Calculated properties

ordered WS1.75Se0.25 (P3m1) / GFN1-xTB (tight binding) / volume: 17 Å³/atom
Fe2RuPd (Pmmm) / PET-OMat-S (machine-learned potential) / lowest optical-branch frequency at the BZ center (negative for an imaginary mode): 104.5 cm^-1
BaSrMnWO6 (F-43m), at 16 gigapascals / PBE+U (remark: doubtful: the k-mesh, or the interpolation on it, may be too coarse) / total magnetic moment per atom: 0.4 Bohr magnetons per atom
BeCd2ZnSe4 (Pm), -0.75% biaxial strain in the (100) plane / PBE+D3 / calculated lowest direct bandgap: 0.905 eV
BiTeCl (P6_3mc), (0001) plane strained biaxially by +2%, remaining dimensions unchanged / PBE+D3(BJ) / lowest optical-branch frequency at the BZ center (negative for an imaginary mode): 15.89 cm^-1
ReTcB4 (C2/m) / DFT (PBE) / calculated band gap E_g: 0.0 eV
Pb2SSe (R-3m), +3% biaxial strain in the (11-20) plane / DFT (PBEsol) / strain energy E_s: 15.28 meV atom⁻¹ / average in-plane normal stress (+ tensile, − compressive): 2.832 GPa
Ru7Ir3 (P3m1) / DFT (PBEsol) / DOS near E_F (about ±0.2 eV): 0.795 states/eV per atom
Sr2HfTiO6 (P4/mmm) / DFT (PBEsol) / volume: 13 Å³/atom
hexagonal Li3Sb (P63/mmc) / PET-OMAD-S (machine-learned potential) / volume: 19 Å³/atom; vs experiment: volume 19.88 Å³/atom (diffraction)
ordered In0.5Sc0.25Al0.25N (Cm), -1% axial strain in the [100] direction / r2SCAN meta-GGA / effective mass of electrons: 0.21 m0
CuAl5 (P-3m1) / PET-MAD-S 1.6 (machine-learned potential) / G_Hill: 26.02 GPa / Hill-averaged Young's modulus: 71.26 GPa / single-crystal elastic constant C11: 137.8 GPa / single-crystal elastic constant C12: 71.64 GPa / single-crystal elastic constant C13: 61.84 GPa / single-crystal elastic constant C33: 153.7 GPa
InSbSe2Te (R3m) / SevenNet-l3i5+D3(BJ) (machine-learned potential) / formation energy per atom: -0.3 eV atom⁻¹
AlScO3 (P3m1) / HSE06 hybrid DFT / calculated band gap E_g: 5.3 eV
HfSiO4 (P-42_1m), at 2.5 gigapascals / r2SCAN meta-GGA / volume: 10 Å³/atom; vs experiment: HfSiO4 (I41/amd) at ambient pressure: volume 10.73 Å³/atom (diffraction)
ordered Ga0.375Al0.625N (P3m1), P3m1 configuration, 12% heteroatomic pairs / DFT-LDA (remark: doubtful: it includes the strain energy of another functional's geometry) / relative energy vs. the P3m1 ordering with 25% heteroatomic pairs: -0.305 meV atom⁻¹